{"compound": "intermetallic TiNb2Al", "space_group": "Ama2, orthorhombic", "method": "r2SCAN meta-GGA", "remark": "the magnetic order is undecided", "highest magnetic moment on any atom [Bohr magnetons]": 0.22, "J_s [T]": 0.08, "magnitude of the spin polarisation of the Fermi-level density of states [%]": 1, "energy by which FM order is favored over the best competing order [meV per magnetic atom]": 0.2}
{"compound": "LaGaGeO5 (021) surface", "space_group": "Pbam, orthorhombic", "method": "r2SCAN meta-GGA", "IP [eV]": 6.59}
{"compound": "Cs2SnGeTe4", "space_group": "C2", "method": "r²SCAN+rVV10", "net magnetization [μB/atom]": 0.00}
{"compound": "Cs6MgTl6Sn6", "space_group": "R-3", "system": "(10-11) surface", "method": "r2SCAN meta-GGA", "γ_surf [J m-2]": 0.16}
{"compound": "orthorhombic SnWO4", "method": "HSE06 hybrid DFT", "volume [A^3/atom]": 13.9, "lab value": "volume = 13.65 Å³/atom (diffraction)"}
{"compound": "potassium beryllium nitride KBeN", "space_group": "I4/mmm, tetragonal", "method": "HSE06 hybrid DFT", "calculated E_g (direct) [eV]": 2.07}
{"compound": "NaLi7Mg4Cd4Bi8", "space_group": "I-4m2, tetragonal", "method": "r²SCAN+rVV10", "heat of formation [eV per atom]": -0.41}
{"compound": "rubidium indium telluride RbIn5Te8", "space_group": "I-4m2, tetragonal", "system": "temperature: 600, bands: hse06, carriers: holes, doping: 19", "method": "strained cells' stresses (r²SCAN+rVV10)", "longitudinal elastic modulus (AMSET input) [GPa]": 37}
{"compound": "Zn3SnGeTe5", "space_group": "R3m, rhombohedral", "method": "r²SCAN with independent particles and HSE06's gap, at long wavelengths", "long-wavelength birefringence in the independent-particle approximation": 0.229, "independent-particle refractive index in the long-wavelength limit": 3.67}
{"compound": "Sr2NdO3", "space_group": "Immm", "method": "r²SCAN+rVV10", "reflectivity difference ΔR between polarisations at λ = 633 nm [points]": 41, "⟨ε_2^inter⟩ (λ = 800–2500 nm)": 0.4, "average 700–1350 nm optical absorption per particle volume for a small spherical nanoparticle in water [μm² per μm³]": 45.2, "average 400–700 nm optical absorption per particle volume for a small spherical nanoparticle in water [μm² per μm³]": 19.8}
{"compound": "CsSbTe4", "space_group": "P2_1/c, monoclinic", "method": "HSE06 hybrid DFT", "calculated E_g (direct) [eV]": 0.52, "calculated energy gap including spin-orbit interaction [eV]": 0.37}
{"compound": "gallium aluminum oxide GaAlO3", "space_group": "Pnma, orthorhombic", "method": "r2SCAN meta-GGA", "heat of formation [eV per atom]": -2.69}
{"compound": "intermetallic La3Au3Bi4", "space_group": "I-43d, cubic", "system": "temperature: 900, bands: hse06, carriers: holes, doping: 19", "method": "phonons at Γ and the response to a field (r²SCAN)", "low-frequency dielectric constant used as input to AMSET": 35.2, "effective energy of the polar optical phonons [meV]": 12}
{"compound": "zinc bismuth antimonide Zn2BiSb3", "space_group": "P4_1, tetragonal", "method": "r²SCAN+rVV10", "net magnetization [μB/atom]": 0.00}
{"compound": "magnesium zinc oxide MgZn3O4", "space_group": "Pm-3m, cubic", "method": "r2SCAN meta-GGA", "volume [A^3/atom]": 9.6}
{"compound": "Cu2SO4", "space_group": "Fddd, orthorhombic", "system": "temperature: 600, bands: hse06, carriers: holes, doping: 19", "method": "AMSET without the carriers' screening of phonons (r²SCAN's bands fitted to HSE06's, with spin-orbit coupling)", "p-type Seebeck coefficient S (10¹⁹ cm⁻³, 600 K, AMSET) [μV K⁻¹]": 610, "peak thermoelectric power factor (PF) for holes calculated with AMSET at 600 K [μW/(cm K²)]": 2.1, "p-type PF_max (AMSET, best axis, 600 K) [μW/(cm K²)]": 4.1, "p-type power factor anisotropy at 600 K (AMSET, best-axis peak over worst-axis value at the same doping)": 4.2, "maximum p-type thermoelectric figure of merit at 600 K (assumed κ_L)": 0.12}
{"compound": "zirconium titanium nitride ZrTiN2", "space_group": "I4_1/amd, tetragonal", "method": "r2SCAN meta-GGA", "net magnetization [μB/atom]": 0.00}
{"compound": "BC2N (01-18) surface", "space_group": "R3m, rhombohedral", "method": "r2SCAN meta-GGA", "remark": "may be polar", "γ_surf [J m-2]": 3.33}
{"compound": "Li2BiSbSe4", "space_group": "P2/m, monoclinic", "method": "r²SCAN+rVV10", "mass density [g/cm^3]": 5.86, "E_compound − E_competing phases [meV per atom]": 6, "cohesive energy of the solid [eV per atom]": 3.18}
{"compound": "beryllium platinum sulfide BePt4S5", "space_group": "P-4m2, tetragonal", "system": "temperature: 300", "method": "r2SCAN meta-GGA", "phonon thermal conductivity along the c axis at 300 K from r2SCAN Boltzmann transport calculations [W/m·K]": 15.52}
{"compound": "AlBO3", "space_group": "C2/c, monoclinic", "method": "r2SCAN meta-GGA", "heat of formation [eV per atom]": -2.87}
{"compound": "SrRh2O4", "space_group": "Pnma", "method": "a learned potential, quasi-harmonic to first order, on a structure that the potential relaxed and DFT didn't", "thermal expansion coefficient along the c axis at 300 K from a machine-learned potential [10⁻⁶/K]": 5.4}
{"compound": "Co3GeSi5", "space_group": "Imm2, orthorhombic", "method": "r2SCAN meta-GGA", "mass density [g/cm^3]": 5.61, "E_compound − E_competing phases [meV per atom]": 57, "cohesive energy of the solid [eV per atom]": 4.90, "total DOS at the Fermi energy [per eV per atom]": 0.32}
{"compound": "bismuth sulfide Bi2S3", "space_group": "R-3m, rhombohedral", "method": "HSE06 hybrid DFT", "calculated E_g (direct) [eV]": 1.28, "lab value": "Bi2S3 (Pnma): smallest direct gap = 1.7 eV (electrodeposited film)"}